Computed values

According to GGA-PBEsol, Co2 Ta3 W1 (Fmm2) (biaxially strained by -1.5% in the (001) plane) has a volume of 14.5 Å^3/atom. At the MS1 level, Cl2 Cu1 K1 (I4̄2d) (biaxially strained by -1.5% in the (001) plane) shows a volume of 24.9 Å^3/atom. According to PET-OMAD-S+D3(BJ) (machine-learned potential), N2 O1 (Pnma) (at 2 gigapascals) has a volume of 12.5 Å^3/atom. At the GGA-PBEsol level, Au4 In3 Sn1 (Im3̄m) shows a volume of 20.4 Å^3/atom. According to mBEEF, δ-Al₃Ni₂ (P3̄m1) (uniaxial strain ε = -3% along [112̄0]) has a volume of 13.2 Å^3/atom. At the GGA-PBEsol level, K4Au4Se3S (Pm) shows a volume of 32.3 Å^3/atom. According to PET-MAD-S 1.6 (machine-learned potential), gamma-Nb4N3 (I4/mmm) has a volume of 12.0 Å^3/atom. According to PET-OMAD-S (machine-learned potential), Hg3 Mg1 S3 Se1 (R3m) has a volume of 25.4 Å^3/atom. At the GGA-PBEsol level, Cu1 Ni3 Sn2 (P6/mmm) shows a volume of 15.7 Å^3/atom. At the MACE-MPA-0 (machine-learned potential) level, Ca1 Ge1 S2 (Pm) shows a volume of 22.8 Å^3/atom. At the GGA-PBEsol level, C2 Nb1 W1 (P31m) shows a volume of 11.4 Å^3/atom. According to MS-B86bl, Ge3Si7 (R3m) has a volume of 21.0 Å^3/atom. According to HSEsol, Au1 Cu1 Hf1 Zn1 (F4̄3m) has a volume of 15.8 Å^3/atom. At the GGA-PBEsol level, Al1 Be1 In1 Te4 (I4̄) shows a volume of 30.0 Å^3/atom. At the r²SCAN level, Ge4 Nb4 Ta2 Ti1 Zr1 (I4mm) shows a volume of 17.4 Å^3/atom. According to HSE06, Si6 Ta1 Ti1 V1 (Fmm2) has a volume of 13.7 Å^3/atom. According to GGA-PBEsol, C2 Sb1 Sc4 Sn1 (P6̄m2) has a volume of 17.6 Å^3/atom. According to MS2, Au3 C6 Li1 Na2 (R32) has a volume of 19.4 Å^3/atom. According to SCAN+rVV10, C1 N4 Ti2 (P3̄m1) has a volume of 10.4 Å^3/atom. According to HSE06, La1 Sn2 (P3̄m1) has a volume of 30.2 Å^3/atom. In experiments on F1 Lu1 S1 (R-3m), the volume is 18.72 Å³/atom (diffraction). At the rev-vdW-DF2 level, F1 Lu1 S1 (P4/nmm) (remark: doubtful: the cell isn't fully relaxed) shows a volume of 15.2 Å^3/atom. At the HSE06 level, Be1 Cd2 S2 Te1 (I4̄m2) shows a volume of 24.0 Å^3/atom. At the r²SCAN level, Mo1 Ru3 (P6₃/mmc) shows a volume of 14.0 Å^3/atom. According to GGA-PBEsol, Fe3PbSb2 (P-6m2) has a volume of 18.1 Å^3/atom. According to BEEF-vdW, Ru2Al2Ge (P-3m1) has a volume of 15.8 Å^3/atom. At the SCAN level, Ba2 Fe1 O6 Zr1 (Fm3̄m) (remark: doubtful) shows a volume of 13.0 Å^3/atom. At the MACE-MPA-0 (machine-learned potential) level, Ba3 O7 Ti2 (I4/mmm) shows a volume of 14.7 Å^3/atom. At the HISS level, Ge1 Sn7 (I4̄2m) shows a volume of 25.9 Å^3/atom. According to PET-OMat-S+D3(BJ) (machine-learned potential), Cd3 Ge2 Mg1 O8 (R3̄m) has a volume of 12.2 Å^3/atom. According to GGA-PBEsol, NaLi2Ag3C6 (R32) has a volume of 17.7 Å^3/atom. At the r2SCAN+rVV10 level, Cs2 F6 Pb1 (P3̄m1) (at 4.5 gigapascals) shows a volume of 17.1 Å^3/atom. At the PET-MAD-S 1.6 (machine-learned potential) level, Mg2 N2 Ni1 (C2/m) shows a volume of 11.8 Å^3/atom.